Simulation summary

At the rVV10 level, ordered Ge₀.₇₅Sn₀.₂₅Te [I4̄2m] shows a calculated energy band gap of 0.00 eV. At the r²SCAN level, Pd₂Zn₃ [R3̄m] shows a calculated energy band gap of 0.00 eV. At the r²SCAN level, delafossite PdCoO₂ [R3̄m] (at 7.5 GPa) shows a calculated energy band gap of 0.00 eV. In experiments on PdCoO2 (R-3m) at ambient pressure, the band gap is 0 eV (a metal, no gap). At the B3LYP level, CdIn₂SiO₆ [R3] (on the lattice of ZnIn2SiO6) shows a calculated energy band gap of 3.88 eV. According to HISS+SOC, Zn₃Al₅ [Cmmm] has a calculated energy band gap of 0.00 eV. According to HSE12s+SOC, ZrTaSnSe₆ [P3m1] has a calculated energy band gap of 0.00 eV. According to PBE0-1/3, Bi₂Cl₂I₃Br [P1] has a calculated energy band gap of 4.24 eV. At the HSE06 level, Ba₄Sb₃AsO₁₄ [C2/m] shows a calculated energy band gap of 2.67 eV.